Simulation summary

orthorhombic SrCa<sub>4</sub>Bi<sub>2</sub>O<sub>2</sub> (space group Pmm2, no. 25) by WC → calculated lowest direct band-gap energy E<sub>dir</sub> 0.493 eV
CsH5P2O8 (space group P-1) by GW (G0W0 from r²SCAN) → calculated lowest direct band-gap energy E<sub>dir</sub> 8.946 eV
Al2Te3 (space group I41md) by r²SCAN → calculated lowest direct band-gap energy E<sub>dir</sub> 2.327 eV; vs measured: Al2Te3 (wurtzite, P63mc): optical gap 2.2 eV (300 K)
C10H8 (space group P21/c), at 1.5 GPa by HSE06+D3 → calculated lowest direct band-gap energy E<sub>dir</sub> 3.962 eV, harmonic mean of the directional hole effective masses 1.933 m0; vs measured: C10H8 (P21/c) at ambient pressure: band gap 5.5 eV (upper end of the quoted range of measured gaps)
monoclinic C<sub>8</sub>H<sub>7</sub>NO<sub>2</sub> (space group P2<sub>1</sub>, no. 4), at a pressure of 1 GPa by evGW0@r²SCAN → calculated lowest direct band-gap energy E<sub>dir</sub> 4.846 eV
rhombohedral Co<sub>2</sub>S<sub>3</sub> (cobalt sesquisulfide) (space group R-3c, no. 167) by HSE (remark: doubtful) → calculated lowest direct band-gap energy E<sub>dir</sub> 0.841 eV
monoclinic C<sub>4</sub>H<sub>2</sub>N<sub>4</sub>S<sub>4</sub> (space group C2/c, no. 15), at a pressure of 1.5 GPa by rVV10 → calculated lowest direct band-gap energy E<sub>dir</sub> 2.912 eV
tetragonal Sc<sub>5</sub>YN<sub>6</sub> (space group P4/mmm, no. 123) by PBEsol0 → calculated lowest direct band-gap energy E<sub>dir</sub> 1.540 eV